{"formula": "Ca₂Cu₂AsSb", "sg": "P6̄m2", "case": "-2.4% (101̄0) biaxial strain", "xc": "DFT (r2SCAN)", "remark": "without LO-TO splitting", "ω_max(Γ) [1/cm]": 249}
{"formula": "Na2CuGaF6", "sg": "C2/m", "xc": "SevenNet-l3i5 (machine-learned potential)", "cell volume per atom [Å³ per atom]": 15}
{"formula": "Cd₅SSeTe₃", "sg": "R3m", "case": "-1.6% uniaxial strain parallel to [0001]", "xc": "hybrid DFT (HSE06)", "cell volume per atom [Å³ per atom]": 32}
{"formula": "TiTaSi", "sg": "P4/nmm", "xc": "PET-OMAD-S (machine-learned potential)", "remark": "without LO-TO splitting", "ω_max(Γ) [1/cm]": 381}
{"formula": "In₂Ga₃P₄Sb", "sg": "R3m", "case": "+1.6% (0001) biaxial strain", "xc": "DFT (PBEsol)", "lowest zone-center optical phonon frequency (negative if imaginary) [1/cm]": 37.56}
{"formula": "NaCl-type lithium hydride", "experimental value": "volume 8.16 Å³/atom (diffraction)", "xc": "DFT (PBEsol)", "cell volume per atom [Å³ per atom]": 8}
{"formula": "Ru₄RhPt", "sg": "P6̄m2", "xc": "DFT (PBEsol)", "electron-phonon resistivity at 300 K [μΩ cm]": 11}
{"formula": "YVSe₄", "sg": "I4₁/a", "xc": "PBEsol+U", "cell volume per atom [Å³ per atom]": 24}